According to r2SCAN with HSE06 band edges, Er on Te's site in SnTe3O8 in Ia-3 (remark: further charges may be stable) has an emission width at 300 K (electron capture at charge 0) of 0.70 eV.
At the DD-RSH-CAM level, an As antisite on the In site in chalcopyrite In0.5Ga0.5As shows a transition level above valence band (+2/+1) of 0.37 eV, a transition level below conduction band (+2/+1) of 0.62 eV, a transition level above valence band (+1/0) of 0.74 eV and a transition level below conduction band (+1/0) of 0.26 eV.
According to DFT (r2SCAN), a (10-12)-oriented surface of TiCr2AlC2 (chromium titanium aluminium carbide) in #194 (Cr-terminated, with a half-occupied layer of Al2C2, Cr, C and 2 Ti beneath) has a work function of 4.05 eV.
According to DFT (r2SCAN), a neutral Zr vacancy in ordered Zr0.5Ti0.5N in #123 (μ_Zr at the Zr-rich limit) has a unrelaxed formation energy of 4.43 eV and a change of net moment of 0.0 μB.
According to CCSD(T) embedded in RPA+, interstitial B (B_{i}) diffusion in rhombohedral lanthanum aluminium oxide (charge state +3) (remark: this method missed its lab check) has a migration barrier (within the (0 0 1) plane) of 1.69 eV.
At the DFT (r2SCAN) level, the sodium barium osmium oxide NaBa2OsO6 in #225 shows a volume of 14.2 Å³ per atom. In the lab, it shows a volume of 14.23 Å³/atom (diffraction).
According to hybrid DFT (HSE06), a (21-34)-oriented surface of ordered Sr0.5Ca0.5O in #166 (SrCaO2-terminated, with SrCaO2 beneath, from the bulk band edges) has an electron affinity of -0.21 eV.
At the DFT (r2SCAN) level, a (100)-oriented surface of copper gold fluoride CuAuF4 in #2 (terminated by a half-occupied layer of Cu, with F beneath) shows an outer atoms move out from slab middle (Cu) of -1.32 Å.